C6H12K2MnN8O16 in P-1 | HSE06 | calculated least direct gap 2.40 eV
orthorhombic PbTcO₄Cl in Pmn2₁ | HSE06 | calculated least direct gap 3.92 eV | calculated band gap with spin-orbit coupling 3.61 eV | calculated least direct gap with spin-orbit coupling 3.81 eV
tetragonal Ca₂IrH₅ in I4mm | HSE06 | calculated least direct gap 1.60 eV | calculated band gap with spin-orbit coupling 1.61 eV | calculated least direct gap with spin-orbit coupling 1.61 eV
Rb2BaPb2S4 in C2/m | HSE06 | calculated least direct gap 1.88 eV | calculated band gap with spin-orbit coupling 1.71 eV | calculated least direct gap with spin-orbit coupling 1.73 eV
tetragonal CsRb₂NpF₈ in I4̄m2 | HSE06 | calculated least direct gap 3.40 eV
Mg4NiO5 in C2/m | HSE06 | calculated least direct gap 5.72 eV
monoclinic CsPuGeTe₃ in P2₁/m | HSE06 | calculated least direct gap 1.12 eV
triclinic C₇H₇NO₅U in P1̄ | HSE06 | calculated least direct gap 3.86 eV | calculated band gap with spin-orbit coupling 3.57 eV | calculated least direct gap with spin-orbit coupling 3.57 eV
Bi2AuF12 in P-1 | HSE06 | calculated least direct gap 2.08 eV | calculated band gap with spin-orbit coupling 1.91 eV
tetragonal copper iron sulfide (CuFeS₂) in I4̄2d | HSE06 | calculated least direct gap 1.71 eV [experiment: CuFeS2 (I-42d): smallest direct gap 0.76 eV (film, spectroscopic ellipsometry)]
monoclinic KTl₂CeCl₆ in P2₁/c | r2SCAN+U | calculated least direct gap 2.17 eV | calculated band gap with spin-orbit coupling 2.08 eV
triclinic Tm₂Te₅O₁₃ in P1̄ | HSE06 (remark: 4f levels left out) | calculated least direct gap 4.29 eV | calculated band gap with spin-orbit coupling 4.13 eV | calculated least direct gap with spin-orbit coupling 4.25 eV